Calculated properties

ZnCdSi in P6̄m2, hexagonal
functional: rSCAN
average DOS within approximately ±0.2 eV of the Fermi level: 0.366 states/eV per atom

Hf₂S₂SeTe in P3m1, trigonal
functional: revPBE
average DOS within approximately ±0.2 eV of the Fermi level: 0.315 states/eV per atom

NiPd₂PtSi₄ in Pm, monoclinic, (100) biaxial strain, ε = +0.8%
functional: PBE
average DOS within approximately ±0.2 eV of the Fermi level: 0.293 states/eV per atom
strain energy per atom: 1.639 meV per atom
mean in-plane normal stress in the tension-positive convention: 2.216 GPa

AlPt₂ in P6₃/mmc, hexagonal
functional: r2SCAN
average DOS within approximately ±0.2 eV of the Fermi level: 0.293 states/eV per atom

CuGe₃Se₃Te in P4/mmm, tetragonal
functional: PBE
average DOS within approximately ±0.2 eV of the Fermi level: 0.452 states/eV per atom

ZnSnAs₂ (zinc tin arsenide) in R3m, rhombohedral
functional: PBEsol
average DOS within approximately ±0.2 eV of the Fermi level: 0.084 states/eV per atom

NiSbTe4 in P2/m
functional: SCAN
average DOS within approximately ±0.2 eV of the Fermi level: 0.570 states/eV per atom

ordered Sn₀.₁₂₅Si₀.₃₇₅Ge₀.₅ in R3m, rhombohedral, (101̄0) biaxial strain, ε∥ = -3.6%, ε⊥ = 0
functional: PBEsol
average DOS within approximately ±0.2 eV of the Fermi level: 0.075 states/eV per atom
strain energy per atom: 34.88 meV per atom
mean in-plane normal stress in the tension-positive convention: -7.056 GPa

TaCrS₄ in P6̄m2, hexagonal
functional: LDA
average DOS within approximately ±0.2 eV of the Fermi level: 0.429 states/eV per atom

AuCoGeSi in Pmn2₁, orthorhombic, (010) biaxial strain, ε = -2.4%
functional: rev-vdW-DF2
average DOS within approximately ±0.2 eV of the Fermi level: 0.366 states/eV per atom

VTaSe₅ in I4mm, tetragonal, external pressure of 3 GPa
functional: PBEsol
average DOS within approximately ±0.2 eV of the Fermi level: 0.619 states/eV per atom

Nb₆CN₂ in P3̄m1, trigonal, (0001) biaxial strain, ε = -2%
functional: r2SCAN
remark: doubtful: the average over energy may be far from the value at the Fermi level itself, and can even change the other way
average DOS within approximately ±0.2 eV of the Fermi level: 0.430 states/eV per atom

ScGaTe3 in P3m1
functional: PBE+D3(BJ)
average DOS within approximately ±0.2 eV of the Fermi level: 0.294 states/eV per atom

MoTiCN in P3m1, trigonal, ε_[0001] = +1%, uniaxial
functional: PBE
average DOS within approximately ±0.2 eV of the Fermi level: 0.896 states/eV per atom
average Fermi velocity: 2.575 10⁵ m/s
strain energy per atom: 1.274 meV per atom
uniaxial stress (tension positive): 3.858 GPa

SbTe₄ in P4/mcc, tetragonal, constrained to the NbTe₄ lattice
functional: vdW-DF-cx
remark: doubtful
average DOS within approximately ±0.2 eV of the Fermi level: 0.765 states/eV per atom

Pt2CuAl in P4/mmm
functional: PBE
average DOS within approximately ±0.2 eV of the Fermi level: 0.197 states/eV per atom
average Fermi velocity: 5.883 10⁵ m/s

ZrHfCo₄Si₄ in C2/m, monoclinic, +1.5% uniaxial deformation along [001], cell otherwise fixed
functional: WC
average DOS within approximately ±0.2 eV of the Fermi level: 0.573 states/eV per atom

W2TiGeSi5 in I4mm, +2% biaxial strain in the (001) plane
functional: LDA
average DOS within approximately ±0.2 eV of the Fermi level: 0.253 states/eV per atom

TiZr2N3 in P-3m1
functional: LAK
average DOS within approximately ±0.2 eV of the Fermi level: 0.346 states/eV per atom

Ge₂Ga₂Te₅ in P3̄m1, trigonal, (0001) biaxial strain, ε = +2.4%
functional: LDA
remark: doubtful
average DOS within approximately ±0.2 eV of the Fermi level: 0.385 states/eV per atom
strain energy per atom: 7.396 meV per atom

Cu₂Sc in I4/mmm, tetragonal, external pressure of 5 GPa
functional: PBEsol
average DOS within approximately ±0.2 eV of the Fermi level: 0.378 states/eV per atom
average Fermi velocity: 5.069 10⁵ m/s
m.p.: 1247 K
experiment: Cu2Sc (I4/mmm) at ambient pressure: melting point 1263 K

MoWHf₂N₄ in P4mm, tetragonal
functional: r2SCAN
average DOS within approximately ±0.2 eV of the Fermi level: 0.536 states/eV per atom

full-Heusler Fe₂MnSi
functional: PBE
average DOS within approximately ±0.2 eV of the Fermi level: 1.000 states/eV per atom
average Fermi velocity: 1.338 10⁵ m/s
spin polarization around the Fermi energy: 98.50 %
maximum local spin moment: 2.424 μ_B

Fe3Ni2 in C2/m
functional: PBE
average DOS within approximately ±0.2 eV of the Fermi level: 0.974 states/eV per atom
spin polarization around the Fermi energy: -61.87 %
maximum local spin moment: 2.512 μ_B
experiment: Fe0.6Ni0.4 (alloy, Fm-3m): ordered moment 2.44 μB (polycrystal, for Fe, 298 K, disordered, neutron scattering)